First-principles data

Mo4AlRuN2 in P-6m2, -1% uniaxial strain along [11-20]; MS1; density of states within about 0.2 eV of the Fermi level 0.603 states/eV per atom
Nb5MoCo4 in P4/mmm; DFT (r2SCAN); volume 14.5 Å³/atom
Hf5Mn4Ru in No. 123; PBEsol+DMFT; calculated band gap 0.00 eV
ZrV2S4 in Cm; DFT (PBEsol); volume 16.6 Å³/atom
RbNaPo in No. 129; PET-MAD-S 1.6 (machine-learned potential); elastic constant C44 7.65 GPa; Poisson's ratio (Hill average) 0.272; longitudinal speed of sound in a polycrystal 2.379 km/s; transverse speed of sound in a polycrystal 1.332 km/s; elastic Debye temperature 129.7 K
Ba2ZrSnO6 in No. 123; DFT (PBEsol); elastic constant C33 308.2 GPa; elastic constant C44 88.88 GPa; Poisson's ratio (Hill average) 0.245; longitudinal speed of sound in a polycrystal 6.529 km/s; transverse speed of sound in a polycrystal 3.793 km/s; elastic Debye temperature 515.8 K
SnGe2Si3N8 in Cc; LAK; electron effective mass 0.37 m_e
Zn4HgS4Te in No. 8; Stillinger-Weber (force field) (remark: without LO-TO splitting); highest zone-center phonon 452 cm-1
hexagonal Y2O3 in No. 164, -1% [11-20] uniaxial strain; DFT (r2SCAN); hole mass (harmonic mean over directions) 0.944 m_e; energy relative to the unstrained cell 0.386 meV/atom; uniaxial stress, positive in tension -0.831 GPa
Zr2Ti2Au in No. 65; DFT (r2SCAN); density of states within about 0.2 eV of the Fermi level 1.067 states/eV per atom; shear modulus (Hill average) 44.21 GPa; Young's modulus (Hill average) 117.2 GPa; Poisson's ratio (Hill average) 0.325; longitudinal speed of sound in a polycrystal 4.597 km/s; transverse speed of sound in a polycrystal 2.340 km/s
BaCaTi2O6 in No. 25, +2.4% biaxial strain in (100), no Poisson relaxation; hybrid DFT (HSE06); calculated smallest direct gap 4.344 eV
In3Ga5Se5S3 in No. 156, under biaxial strain of +1.5% in the (0001) plane; DFT-LDA; calculated band gap 0.39 eV
NbCoNiAl in P-43m; DFT-LDA (remark: doubtful); density of states within about 0.4 eV of the Fermi level 0.847 states/eV per atom
GdY3Sc4O12 in No. 6; hybrid DFT (HSE06); magnetic moment 0.35 μB/atom
WMoS3Se, sheet, -2% uniaxial strain in its plane, at right angles to a shortest lattice vector; DFT (r2SCAN) (remark: doubtful); electron affinity 4.28 eV
Mn2CuIn3 in P4/mmm; MACE-MPA-0 (machine-learned potential); lowest optical phonon at the zone centre (negative if imaginary) 52.57 cm⁻¹
full-Heusler ZrCo2Ga in Fm-3m, -1% biaxial strain in the (001) plane; PBEsol+DMFT; largest lasting moment of a d shell in the paramagnet 0.381 μB; largest instantaneous moment of a d shell 1.437 μB; mass enhancement of the quasiparticles 1.715
In7GaSe4S4 in No. 156; DFT-LDA; hole mass (harmonic mean over directions) 0.200 m_e
MgLiCuSiSTe3 in P1; DFT-LDA; formation energy -0.54 eV/atom
S2As2O9 in P21/c, at 1 GPa; r2SCAN+D3(BJ); hole mass (harmonic mean over directions) 2.263 m_e
Pd2Al in No. 140; DFT (PBEsol); density 9.094 g/cm³; mean distance to the nearest neighbour 2.528 Å; lattice constant a 5.769 Å; lattice constant c 5.264 Å; mean distance from the Al site to its 10 nearest neighbours 2.549 Å [observed: Pd2Al (Pnma): density 9.339 g/cm³ (X-ray)]
Al6AsP5 in No. 8, -2% [001] uniaxial strain; DFT (r2SCAN); hole mass (harmonic mean over directions) 0.367 m_e; energy relative to the unstrained cell 3.578 meV/atom; uniaxial stress, positive in tension -2.697 GPa
Na2AlH5 in No. 123, under biaxial strain of +3.6% in the (110) plane; DFT (r2SCAN); volume 12.4 Å³/atom
WO3 in No. 60, under biaxial strain of -1% in the (001) plane; DFT (PBEsol); calculated band gap 1.45 eV [observed: unstrained WO3 (phase not stated): band gap 2.8 eV (indirect, approximate)]
CClF3 in No. 36; HSE06+D3; density 2.055 g/cm³; mean distance to the nearest neighbour 1.414 Å
Ba4SbTe2I in No. 139; DFT (PBEsol); formation energy -1.62 eV/atom
InAl5P2As4 in No. 8; DFT (PBEsol) (remark: doubtful); electron effective mass 0.32 m_e
Na2CdSiSe4 in I-42m; MS0; electron effective mass 0.22 m_e
Cu3Ni3Cd2 in No. 47; MACE-MPA-0 (machine-learned potential) (remark: without LO-TO splitting); highest zone-center phonon 218 cm-1
Sr4ZnCdSn4O2S12 in P-4, on the lattice of Sr4ZnCdGe4O2S12; DFT (r2SCAN) (remark: doubtful); hole mass (harmonic mean over directions) 0.631 m_e
Hf3Co4Ge4 in No. 71; hybrid DFT (HSE06); formation energy -0.42 eV/atom
keatite (SiO2) in P43212, +0.75% uniaxial strain along [001]; non-SCC DFTB (tight binding); volume 13.5 Å³/atom [observed: unstrained SiO2 (P43212): volume 13.22 Å³/atom (293 K, diffraction)]